DFT results

We ran DFT-r2SCAN on NiSn2 [No. 58] and found that its magnetic moment is 0.0 μB per atom. When NbH [No. 67] is calculated with DFT-r2SCAN, the magnetic moment is 0.0 μB per atom. We ran DFT-r2SCAN on Fe2Ni3 [C2/m] and found that its magnetic moment is 1.6 μB per atom. As measured, Fe0.4Ni0.6 (alloy, Fm-3m) has a saturation moment per atom of 1.5 μB (magnetisation). When Ca12MnV7O32 [No. 1] is calculated with DFT-r2SCAN (remark: the magnetic order is undecided), the magnetic moment is 0.0 μB per atom. We ran r2SCAN+rVV10 on Mn3Co4Al [I4/mmm] and found that its magnetic moment is 1.5 μB per atom. When Zr6Ga2C [P21/c] is calculated with DFT-r2SCAN (remark: the magnetic order is undecided), the magnetic moment is 0.1 μB per atom. When LaSbOSe2 [No. 129] is calculated with rev-vdW-DF2, the magnetic moment is 0.0 μB per atom. We ran DFT-r2SCAN on MgPt [No. 123] and found that its magnetic moment is 0.0 μB per atom. We ran DFT-r2SCAN on Ta7Co6 mu phase (remark: the magnetic order is undecided) and found that its magnetic moment is 0.1 μB per atom. When La2Ta2O7Cl2 [C2/m] is calculated with DFT-r2SCAN, the magnetic moment is 0.0 μB per atom. When TlGd2CuSe4 [No. 63] is calculated with r2SCAN+rVV10, the magnetic moment is 0.0 μB per atom. We ran r2SCAN+rVV10 on TiGeO4 [No. 109] and found that its magnetic moment is 0.0 μB per atom. When Bi11In20GaSe48 [F222] is calculated with HSEsol, the magnetic moment is 0.0 μB per atom. When LaGaSe2 [No. 166] is calculated with r2SCAN+rVV10, the magnetic moment is 0.0 μB per atom. We ran DFT-r2SCAN on C6H8N4 [No. 33] and found that its magnetic moment is 0.0 μB per atom. When LaAg40Sb7S32 [Cm] is calculated with r2SCANh, the magnetic moment is 0.0 μB per atom.